compound	space group	case	expt.	method	cell volume per atom [A^3/atom]
CoAg2Cu	Ama2	+1% uniaxial strain along [010]	-	EAM (force field)	14.6
ordered InP0.5As0.5	P-4m2, tetragonal	-	-	r²SCAN	27.1
ordered Hf0.25Zr0.75Se2	P-4m2, tetragonal	-	-	LDA	22.6
39R-SiC	R3m	-1.5% biaxial strain in the (11-20) plane	unstrained SiC (P3m1): volume = 10.34 Å³/atom (diffraction)	GGA-PBEsol	10.1
In5GaN6	P31m, trigonal	-	-	r²SCAN	14.8
YScN2	P4/mmm, tetragonal	+1.6% uniaxial strain along [110]	-	GGA-PBE	13.3
ZrRuN2	R-3m, rhombohedral	-	-	MACE-MPA-0 (machine-learned potential)	10.9
monoclinic tungsten(VI) oxide	P2_1/c, monoclinic	-1% uniaxial strain along [010]	unstrained WO3 (P21/c): volume = 13.22 Å³/atom (diffraction)	GGA-PBEsol	13.6
In2SSe2	P-3m1, trigonal	-2% biaxial strain in the (0001) plane	-	LDA	23.3
ZrMo2O8	P-3m1	-	ZrMo2O8 (C2/c): volume = 13.00 Å³/atom (diffraction)	PBE+D3(BJ)	16.1
stannite Cu2ZnGeTe4	-	+1.5% uniaxial strain along [001]	-	r²SCAN	27.3
PdRu	P4/mmm, tetragonal	-	-	GGA-PBE	14.5
Nb3MoCo8	P-4m2, tetragonal	-	-	GGA-PBE	12.6
ordered Hg0.5Cd0.5S0.5Se0.5	Pmm2, orthorhombic	-	-	GGA-PBEsol	26.7
Ge2Mn2O5	P-3m1	-	-	rev-vdW-DF2	11.7
BaNaAgSnSe4	C2	at 2 GPa	-	PET-OMat-S (machine-learned potential)	28.3